Calculated properties

[PBEsol] anti-Th3P4-type La4Sb3: formation energy per atom = -1.15 eV/atom; vs measured: formation enthalpy -1.232 eV/atom (300 K, direct-reaction isoperibol calorimetry)
[r2SCAN] rhombohedral PbSi3C6 (R3m) (remark: doubtful: it includes the strain energy of another functional's geometry): formation energy per atom = 1.03 eV/atom